{"compound": "Sn8AuPt3", "space_group": "R-3", "method": "PBEsol", "V/N [A^3/atom]": 23}
{"compound": "Ag2CaSrAsP", "space_group": "P-3m1", "system": "+1.5% biaxial strain in the (0001) plane", "method": "N12", "V/N [A^3/atom]": 22}
{"compound": "AlIn3ScN5", "space_group": "R3m", "method": "optB86b-vdW", "V/N [A^3/atom]": 14}
{"compound": "BiCoTi6", "space_group": "Pm-3", "system": "at 6 GPa", "method": "PBEsol+SOC", "V/N [A^3/atom]": 15}
{"compound": "Co2IrZr3", "space_group": "P-3m1", "method": "SevenNet-l3i5 (machine-learned potential)", "remark": "not the ground state", "V/N [A^3/atom]": 17}
{"compound": "magnesium acetylide", "space_group": "P4_2/mnm", "system": "+3% biaxial strain in the (100) plane", "method": "HSE06", "V/N [A^3/atom]": 13}
{"compound": "InCuAuHf", "space_group": "F-43m", "method": "SevenNet-0 (machine-learned potential)", "V/N [A^3/atom]": 18}
{"compound": "Pb2TiCaO6", "space_group": "F-43m", "method": "HSE06", "V/N [A^3/atom]": 13}
{"compound": "Nb6HfC2N5", "space_group": "Imm2", "method": "HSE06", "V/N [A^3/atom]": 11}
{"compound": "bismuth germanate", "space_group": "I4/mmm", "system": "+3% uniaxial strain along [110]", "method": "rev-vdW-DF2", "V/N [A^3/atom]": 12, "expt.": "unstrained Bi4Ge3O12 (I-43d): volume 15.22 Å³/atom (diffraction)"}
{"compound": "Tl2TaCl2Br4", "space_group": "C2/m", "method": "PBEsol", "V/N [A^3/atom]": 29}
{"compound": "CuAl2-type dimolybdenum boride", "system": "-1.5% biaxial strain in the (100) plane", "method": "PBEsol", "V/N [A^3/atom]": 12, "expt.": "unstrained Mo2B (I4/mcm): volume 12.15 Å³/atom (diffraction)"}
{"compound": "copper indium sulfide", "space_group": "Fdd2", "system": "I-42d order", "method": "MACE-MPA-0 (machine-learned potential)", "V/N [A^3/atom]": 22, "expt.": "CuInS2 (I-42d): volume 21.20 Å³/atom (diffraction)"}
{"compound": "SrPdSe", "space_group": "I41md", "method": "MS2", "V/N [A^3/atom]": 23}
{"compound": "stannite Cu2HgSiTe4", "space_group": "I-42m", "system": "at 4 GPa", "method": "MACE-MPA-0 (machine-learned potential)", "V/N [A^3/atom]": 27}
{"compound": "orpiment (arsenic trisulfide)", "method": "rev-vdW-DF2", "V/N [A^3/atom]": 23, "expt.": "volume 23.38 Å³/atom (diffraction)"}
{"compound": "CoLaSi2", "space_group": "Cmcm", "method": "PBEsol", "V/N [A^3/atom]": 17}
{"compound": "Ni2Pd3CoFe2", "space_group": "R3m", "method": "r²SCAN", "V/N [A^3/atom]": 13}
{"compound": "Pd3SeS5", "space_group": "R3", "system": "-1% biaxial strain in the (0001) plane", "method": "rev-vdW-DF2", "V/N [A^3/atom]": 18}
{"compound": "HgPbSTe", "space_group": "I-4m2", "method": "r²SCAN", "V/N [A^3/atom]": 28}
{"compound": "Ni7Co2MoW2", "space_group": "C2/m", "system": "-1.5% biaxial strain in the (010) plane", "method": "CHGNet 0.3.0 (machine-learned potential)", "V/N [A^3/atom]": 12}
{"compound": "WBi2", "space_group": "I4/mcm", "method": "PBEsol", "V/N [A^3/atom]": 23}
{"compound": "Bi3Sb2Te2", "space_group": "C2/m", "method": "BEEF-vdW", "V/N [A^3/atom]": 37}
{"compound": "SiCoGe", "space_group": "Pnma", "method": "r²SCAN", "V/N [A^3/atom]": 14}